orthorhombic Ti2NbCo3 (space group Imma); PET-OMat-S (machine-learned potential); average volume per atom 13.4 Å^3/atom
monoclinic Mg2CuF8 (space group C2/m); PBEsol; average volume per atom 11.0 Å^3/atom
BaPdSbO6 (space group P312); PBEsol; average volume per atom 15.3 Å^3/atom
rhombohedral Cu3PtCo4O8 (space group R-3m); PET-OMAD-S (machine-learned potential); average volume per atom 9.7 Å^3/atom
orthorhombic TaPt2 (space group Pnma); r2SCAN+D3(BJ); average volume per atom 15.7 Å^3/atom; vs expt.: TaPt2 (Cmcm): volume 15.90 Å³/atom (diffraction)
rhombohedral Ti2SiN (space group R-3m); MACE-MPA-0 (machine-learned potential); average volume per atom 12.7 Å^3/atom
orthorhombic Hf2InB2 (space group Cmmm); r2SCAN; average volume per atom 14.8 Å^3/atom
cubic Sr2Ca6Ir (space group Fm-3m); PET-MAD-S 1.6 (machine-learned potential); average volume per atom 41.6 Å^3/atom
tetragonal Fe2PtAl3 (space group P4/mmm); PBEsol; average volume per atom 12.3 Å^3/atom
hexagonal Ba2LaAg6 (space group P6/mmm); r2SCAN; average volume per atom 27.8 Å^3/atom
TiFeAs (space group P-62m); r2SCAN; average volume per atom 13.3 Å^3/atom
hexagonal Mn2IrN (space group P-6m2); MACE-MPA-0 (machine-learned potential); average volume per atom 10.6 Å^3/atom
tetragonal SrHfO3; HSE06; average volume per atom 13.6 Å^3/atom
LaLuO3 (space group P-6m2); MACE-MPA-0 (machine-learned potential); average volume per atom 19.9 Å^3/atom
orthorhombic Ti2Mo3Si3 (space group Ibam); PBEsol; average volume per atom 14.3 Å^3/atom
orthorhombic Ba2AuSe (space group Pmmn); PBEsol; average volume per atom 35.1 Å^3/atom